Computed values

[WC] NaAlSi in #129: calculated energy gap = 0.0 eV [lab value: band gap 0 eV (a metal, no gap)]
[HSE06@PBE] 3C-silicon carbide, at p = 6 GPa: calculated energy gap = 2.3 eV [lab value: SiC (3C, F-43m) at ambient pressure: band gap 2.2 eV (bulk)]
[PBE] rock-salt PbTe in Fm-3m: calculated energy gap = 0.8 eV [lab value: band gap 0.32 eV (rock salt, 300 K, earlier experiment)]
[PBEsol] GaAl2P2Sb in #156, +1% [0001] uniaxial strain (remark: doubtful: the gap is so narrow that the bands may be crossed or inverted): calculated energy gap = 0.1 eV